{"compound": "PtSnTiSe6", "space_group": "P312", "system": "pressure: 4 GPa", "method": "rev-vdW-DF2", "calculated Eg [eV]": 0.0}
{"compound": "Ga2NiMg6", "space_group": "P-62m", "method": "WC", "calculated Eg [eV]": 0.0}
{"compound": "CGa4I6O", "space_group": "R3m", "system": "pressure: 1 GPa", "method": "DD-r²SCANH+SOC", "calculated Eg [eV]": 2.5}
{"compound": "ScGe2SbTe5", "space_group": "P3m1", "system": "-1% biaxial strain in the (0001) plane", "method": "hybrid DFT (HSE06)", "calculated Eg [eV]": 0.7}
{"compound": "Sr2HfZrP4", "space_group": "Imma", "method": "DFT (r2SCAN)", "calculated Eg [eV]": 0.0}
{"compound": "CdInLaTeSe2", "space_group": "Pm", "method": "DFT-PBEsol", "calculated Eg [eV]": 1.0}
{"compound": "Y4STe5", "space_group": "C2/m", "method": "hybrid DFT (HSE06)", "remark": "doubtful", "calculated Eg [eV]": 0.3}
{"compound": "orpiment (As2S3)", "space_group": "P21/c", "observed": "band gap = 2.7 eV (monoclinic alpha (orpiment), optical absorption)", "method": "HSE06+D3(BJ)", "calculated Eg [eV]": 2.7}
{"compound": "CoTi", "space_group": "Pm-3m", "system": "+2% (110) biaxial strain", "observed": "unstrained CoTi (Pm-3m): band gap = 0 eV (a metal, no gap)", "method": "LDA (VWN)", "calculated Eg [eV]": 0.0}
{"compound": "BaMg2Si2O7", "space_group": "C2/c", "system": "+4.5% biaxial strain in the (001) plane, other dimensions held", "method": "DSH", "calculated Eg [eV]": 8.2}
{"compound": "IrCo2PdGa4", "space_group": "C2/m", "system": "C2/m order", "method": "HSEsol", "calculated Eg [eV]": 0.0}
{"compound": "WMo3O12", "space_group": "Cm", "system": "+3% (001) biaxial strain, out-of-plane dimension fixed", "method": "evGW@r²SCAN", "calculated Eg [eV]": 4.3}